formula; space group; method; result; measured
BiMg2VO6; Pnma, No. 62; RPBE; "lattice constant a 12.734 Å; lattice constant b 5.563 Å; lattice constant c 8.098 Å"; -
tantalum(IV) chloride; C2/m, No. 12; r2SCAN0; calculated least direct gap 3.16 eV; -
cuprous hydride; P63mc, No. 186; RPBE; volume 8 Å³/atom; volume = 8.36 Å³/atom (diffraction)
delafossite copper(I) chromite; -; revTPSS; volume 11 Å³/atom; volume = 10.91 Å³/atom (diffraction)
kyawthuite (bismuth antimonate); -; DFT (LDA); highest phonon at Γ with LO-TO splitting 751 cm⁻¹; -
Na2In2SiS6; Cc, No. 9; B3LYP; "lattice constant a 12.284 Å; lattice constant b 8.012 Å; lattice constant c 12.576 Å; cell angle β 108.29 degrees"; -
tetradymite-type Sb2Te2Se; -; HSE06+D3; "lattice constant a 4.124 Å; lattice constant c 30.100 Å"; a = 4.178, c = 29.896 Å (rhombohedral tetradymite, 300 K, hexagonal setting, powder XRD)
potassium red bronze (KMo3O9); -; PBE+D3; net magnetic moment 0.0 μB/atom; -
CuCd(SeO3)2; P21/c, No. 14; rVV10; formation energy -0.9 eV/atom; -
cotunnite-type thorium disulphide; -; vdW-DF2; volume 25 Å³/atom; volume = 22.25 Å³/atom (diffraction)
beta-selenium(IV) chloride; -; SCAN; formation energy -0.5 eV/atom; formation enthalpy = -0.38 eV/atom (298 K)
orthorhombic perovskite strontium metaplumbate; -; HSE06, corrected for spin-orbit coupling; formation energy -1.7 eV/atom; formation enthalpy = -949.4 kJ/mol (powder, 298.15 K, isoperibol solution calorimetry in 6M HCl)